{"compound": "tetragonal PdNa2H4", "space_group": "I4/mmm", "method": "MACE-MPA-0 (machine-learned potential)", "E_f [eV/atom]": -0.3}
{"compound": "InSbSe3", "space_group": "P3m1", "method": "N12-SX", "computed electronic band gap [eV]": 0.9, "observed": "InSbSe3 (Pnma): band gap = 0.92 eV (optical measurement)"}
{"compound": "hexagonal CuPdLa2Ge2(11-20) surface", "space_group": "P-6m2", "system": "slab thickness = 6.4 Å", "method": "optB88-vdW", "remark": "doubtful: it includes the strain energy of another functional's geometry", "E_surf [J m⁻²]": 1.4}
{"compound": "monoclinic In2Cu3Pd4(100) surface", "space_group": "C2/m", "system": "slab thickness = 8.0 Å", "method": "hybrid DFT (HSE06)", "electronic density of states near the Fermi level (within about 0.2 eV) [states/eV per atom]": 0.351}